DFT results

Q: What does PET-OMat-S+D3(BJ) (machine-learned potential) give for VNO5 in P4/nmm?
A: The shear modulus (Hill average) is 37.61 GPa, the Young's modulus (Hill average) is 97.22 GPa, the elastic constant C11 is 255.3 GPa, the elastic constant C12 is 147.6 GPa, the elastic constant C13 is 24.65 GPa and the elastic constant C33 is 53.85 GPa.

Task: estimate the PET-MAD-S 1.6 (machine-learned potential) result for BeHg2Te3 in P3m1 (remark: without LO-TO splitting).
Answer: top optical phonon 459 cm⁻¹

Task: estimate the PET-OMat-S (machine-learned potential) result for LaPtNi in Imma (remark: without LO-TO splitting).
Answer: top optical phonon 212 cm⁻¹

Q: What does HSE06+D3(BJ) give for Ti3Se2Te4 in P-3m1?
A: The theoretical band gap is 0.0 eV.

When BaFeO3 (cubic perovskite, Pm-3m) at ambient pressure is measured, the saturation moment per atom is 0.7 μB (powder, in a saturating field, magnetisation).
Q: What does r2SCAN+SOC give for cubic BaFeO3 in Pm-3m (at 1.5 GPa)?
A: The net moment is 0.8 μB per atom.

Q: What does DFT (LDA) give for InB3N4 in P-4m2 (remark: doubtful: it includes the strain energy of another functional's geometry)?
A: The energy of formation is -0.8 eV per atom.

Q: What does DFT (LDA) give for Ca2PtO4 in Cmmm (remark: doubtful)?
A: The hole mass (harmonic mean over directions) is 1.658 m_e.

Q: What does DFT-PBEsol give for Ni2Al2Ge in P-3m1?
A: The lowest optical phonon at the zone centre (negative if imaginary) is 134.5 cm⁻¹.

Q: What does PET-OMat-S (machine-learned potential) give for Sc4PtAg3 in P4/mmm?
A: The bulk modulus is 87 GPa.

Task: estimate the DFT-PBEsol result for Hf6W3Pd2Au in Cmmm.
Answer: energy of formation -0.3 eV per atom

Q: What does PBEsol+D3(BJ)+SOC give for GaAlPSb in P2221?
A: The bulk modulus is 71 GPa.

Task: estimate the DFT (r2SCAN) result for Ga3AlP2N2 in Pm.
Answer: hole mass (harmonic mean over directions) 0.443 m_e and energy of mixing from Ga3AlP4 and Ga3AlN4 in the Pm structure 184.0 meV/atom

Q: What does TM give for ZrNiCuSi2 in I-4m2?
A: The volume is 14 Å³ per atom.

Task: estimate the DFT (LDA) result for Au3Cu2Sn in R32.
Answer: theoretical band gap 0.0 eV

Q: What does MACE-MPA-0 (machine-learned potential) give for Cs2Cd2OSe2 in C2/m?
A: The bulk modulus is 18 GPa.

Task: estimate the MACE-MPA-0 (machine-learned potential) result for Nb4Rh4SbP3 in P-43m.
Answer: lowest optical phonon at the zone centre (negative if imaginary) -36.47 cm⁻¹

Q: What does MACE-MPA-0 (machine-learned potential) give for SnPbS2 in R-3m (remark: without LO-TO splitting)?
A: The top optical phonon is 218 cm⁻¹.

Task: estimate the DFT-PBEsol result for Mg2Zn5Te7 in R3m.
Answer: lowest optical phonon at the zone centre (negative if imaginary) 19.26 cm⁻¹, mean electronic relative permittivity 7.848, mean lattice thermal conductivity at 300 K 7.399 W/(m K), lattice thermal conductivity across the c axis at 300 K 8.268 W/(m K), mean lattice thermal conductivity at 300 K with a single isotope of each element 7.612 W/(m K) and long-wavelength refractive index (mean over directions) 2.801

Task: estimate the DFT (LDA) result for Co4Rh in I4/m (+2% biaxial strain in the (001) plane, other dimensions held).
Answer: density of states within about 0.2 eV of the Fermi level 1.448 states/eV per atom, spin polarisation near the Fermi level -53.99 % and largest spin moment on one atom 1.720 μB

Task: estimate the optB88-vdW result for YScAuAg in F-43m.
Answer: energy of formation -0.6 eV per atom

Q: What does r2SCAN+SOC give for Ti2Mo2N3 in I4/mmm?
A: The density of states within about 0.2 eV of the Fermi level is 0.373 states/eV per atom.

Q: What does hybrid DFT (HSE06) give for BaZn2GaSi in I4mm?
A: The density of states within about 0.2 eV of the Fermi level is 0.270 states/eV per atom.

Task: estimate the HSEsol result for HfPtO4 in I41md.
Answer: bulk modulus 262 GPa

Q: What does hybrid DFT (HSE06) give for La4Rh4AgAu in C2/m?
A: The energy of formation is -0.8 eV per atom.

Q: What does r2SCAN+SOC give for kotulskite (PdTe) in P63/mmc (-0.75% uniaxial strain parallel to [0001])?
A: The density of states within about 0.2 eV of the Fermi level is 0.529 states/eV per atom, the energy relative to the unstrained cell is 0.379 meV/atom and the uniaxial stress, positive in tension is -0.752 GPa.

Task: estimate the r2SCAN+SOC result for Ta3Nb3As3Sb2P in C2 (at 2 GPa).
Answer: volume 18 Å³ per atom

Q: What does DFT (r2SCAN) give for Al5AgSe8 in F-43m?
A: The energy of formation is -0.9 eV per atom.

In experiments on unstrained ZnO (adamantine, P63mc), the band gap is 3.3 eV (300 K).
Q: What does r2SCAN+D4 give for wurtzite ZnO ((10-10) in-plane biaxial strain of -0.75%)?
A: The theoretical smallest direct gap is 1.251 eV.

Q: What does DFT (r2SCAN) give for PbMgCd2Zn2Se6 in Cm (remark: doubtful)?
A: The hole mass (harmonic mean over directions) is 1.638 m_e.

Q: What does PET-MAD-S 1.6 (machine-learned potential) give for Sr2TeF2 in I4/mmm?
A: The energy of formation is -3.4 eV per atom.

Task: estimate the HSEsol result for Sc2ZrTiAg8 in I4/mmm.
Answer: density of states within about 0.4 eV of the Fermi level 0.271 states/eV per atom, spin polarisation near the Fermi level 3.46 % and largest spin moment on one atom 1.098 μB

Q: What does WC give for TaWGe in P4/nmm?
A: The density of states within about 0.2 eV of the Fermi level is 0.682 states/eV per atom.